{"formula": "ZrS (zirconium monosulfide)", "sg": "P4/nmm, tetragonal", "case": "biaxial ε∥ = +0.8%, (110) plane", "xc": "rev-vdW-DF2", "electronic DOS in a window of about ±0.2 eV centered on the Fermi energy [states/eV per atom]": 0.695, "energy difference ΔE with respect to the unstrained lattice [meV atom⁻¹]": 2.358, "mean in-plane stress (negative in compression) [GPa]": 2.480}
{"formula": "PdTi₅", "sg": "Cmmm, orthorhombic", "case": "+3% uniaxial strain parallel to [100]", "xc": "MEAM (force field)", "longitudinal stress in uniaxial tension (+) or compression (−) [GPa]": 2.722}
{"formula": "BrCdCl₂I₃IrRb", "sg": "P1, triclinic", "xc": "DFT-PBEsol", "K0 [GPa]": 14}
{"formula": "LiTaOsGe", "sg": "F-43m", "xc": "MS2", "directional harmonic mean hole mass ⟨1/mh*⟩⁻¹ [mₑ]": 0.479}
{"formula": "AlCuIr₂", "sg": "P4mm, tetragonal", "xc": "DFT (LDA)", "formation energy per atom [eV atom⁻¹]": -0.21}
{"formula": "Mo₅Pt", "sg": "Cmmm, orthorhombic", "xc": "DFT-r2SCAN", "remark": "without LO-TO splitting", "highest optical phonon frequency at Γ [cm-1]": 237}
{"formula": "AuCuO₄Sr₂", "sg": "P4/mmm, tetragonal", "xc": "DFT-r2SCAN", "remark": "without LO-TO splitting", "highest optical phonon frequency at Γ [cm-1]": 686}
{"formula": "Sc2O3", "sg": "Pbcn", "measured": "Sc2O3 (Ia-3): volume = 11.80 Å³/atom (diffraction)", "xc": "r²SCAN+D3(BJ)+SOC", "mean atomic volume [Å^3/atom]": 11.2}